First-principles data

- Mg$_3$Mn$_3$Se$_4$Te$_2$ (space group No. 156): r2SCAN+rVV10 (remark: not the ground state) atomic volume 28 Å³/atom
- CoCu$_2$In$_2$ (space group No. 156), pressure: 4 GPa: PBEsol+SOC (remark: doubtful) largest on-site spin moment 0.213 μB
- NbRh$_3$ (space group No. 221), biaxially strained by -1.5% in the (110) plane: r2SCAN+rVV10 calculated energy band gap 0.0 eV
- Zn$_3$AsI$_3$ (space group No. 6): r2SCAN mean As-site bond distance (CN = 4) 2.385 Å
- VFeSb (space group F-43m), +1.5% uniaxial strain along [001]: GW (G₀W₀@PBEsol) calculated energy band gap 0.4 eV
- Mg$_2$Pd (space group No. 164): LDA DOS near E$_F$ (about ±0.2 eV) 0.363 states/eV per atom
- BAl$_2$N$_3$ (space group No. 9), biaxially strained by -1% in the (100) plane: HSE06 calculated energy band gap 4.2 eV
- TaWNiCu (space group No. 47): PET-OMat-S (machine-learned potential) bulk modulus K 204 GPa
- CoNiAl$_5$ (space group No. 8): MACE-MPA-0 (machine-learned potential) G$_{VRH}$ 30.94 GPa, isotropic Young's modulus in the Voigt–Reuss–Hill (VRH) scheme 85.10 GPa, ν$_{VRH}$ 0.375, polycrystalline P-wave velocity 5.982 km s⁻¹, v$_t$ (polycrystal) 2.672 km s⁻¹, Debye temperature from elastic constants 373.9 K
- Ga$_2$At$_3$ (space group No. 141), biaxially strained by +0.75% in the (110) plane: PBEsol atomic volume 35 Å³/atom
- TaNi6Cd (space group P4/mmm): PBEsol DOS near E$_F$ (about ±0.2 eV) 0.881 states/eV per atom, G$_{VRH}$ 88.89 GPa, isotropic Young's modulus in the Voigt–Reuss–Hill (VRH) scheme 232.9 GPa, elastic stiffness coefficient c$_{11}$ 281.6 GPa, elastic stiffness coefficient c$_{12}$ 170.8 GPa, elastic stiffness coefficient c$_{13}$ 166.3 GPa
- K$_5$H$_3$F$_2$ (space group No. 12): PBEsol lowest optical phonon frequency at Γ (imaginary shown as negative) 81.46 cm⁻¹
- LaPd$_2$Pt$_2$Ag (space group No. 44), same cell size and shape as SrPd$_2$Pt$_2$Ag: SevenNet-0 (machine-learned potential) (remark: without LO-TO splitting) highest Γ-point phonon frequency 234 cm⁻¹
- Mg6AgSn (space group P4/mmm): PBEsol atomic volume 21 Å³/atom
- w-BN (space group P63mc), -1.5% uniaxial strain along [11-20]: r2SCAN (remark: without LO-TO splitting) highest Γ-point phonon frequency 1151 cm⁻¹; vs observed: unstrained BN (hexagonal, AA' stacking, P63/mmc): highest zone-centre phonon = 1367 cm⁻¹ (infrared spectroscopy)
- MgPd$_2$Zn$_3$ (space group No. 191): WC (remark: doubtful: it includes the strain energy of another functional's geometry) E$_f$ -0.4 eV per atom